K2PtCl6-type Rb2WCl6: theory against experiment

### Volume
| source | value | notes |
|---|---|---|
| lab | 27.42 Å³/atom | 293 K, diffraction |
| TM | 26.05 Å³/atom | calculated |
| MACE-MPA-0 (machine-learned potential) | 30.38 Å³/atom | calculated |
| vdW-DF-cx | 26.3 Å³/atom | calculated |
| PBEsol | 26.49 Å³/atom | calculated |
| revPBE | 32.15 Å³/atom | calculated |
| PET-MAD-S 1.6 (machine-learned potential) | 27.03 Å³/atom | calculated |
| r2SCAN | 27.39 Å³/atom | calculated |
| SevenNet-l3i5 (machine-learned potential) | 30.15 Å³/atom | calculated |
| PBE | 29.4 Å³/atom | calculated |
| PET-OMAD-S (machine-learned potential) | 26.51 Å³/atom | calculated |
| LDA | 23.97 Å³/atom | calculated |
| r²SCAN+SOC | 27.75 Å³/atom | calculated |

### Highest zone-center phonon (calculated without LO-TO splitting)
| source | value | notes |
|---|---|---|
| lab | 348 cm⁻¹ | powder, Raman |
| PBEsol | 349.2 cm⁻¹ | calculated |

### Formation energy
| source | value | notes |
|---|---|---|
| lab | -1429 kJ/mol, or -1.646 eV/atom | formation enthalpy, single crystal, 298 K |
| lab | -1430 kJ/mol, or -1.647 eV/atom | formation enthalpy, 298 K, combustion calorimetry |
| r²SCAN+SOC | -1.596 eV/atom | calculated |
| MACE-MPA-0 (machine-learned potential) | -1.521 eV/atom | calculated |
| PET-MAD-S 1.6 (machine-learned potential) | -1.599 eV/atom | calculated |
| LDA | -1.576 eV/atom | calculated |
| PBEsol | -1.409 eV/atom | calculated |
| PET-OMAD-S (machine-learned potential) | -1.389 eV/atom | calculated |
| r2SCAN | -1.583 eV/atom | calculated |

### Lattice constant a
| source | value | notes |
|---|---|---|
| lab | 10 Å | K2PtCl6 type, X-ray powder diffraction |
| lab | 10.02 Å | synchrotron powder X-ray diffraction |
| lab | 9.957 Å | 293 K, diffraction |
| PBEsol | 9.838 Å | calculated |
| r2SCAN | 9.953 Å | calculated |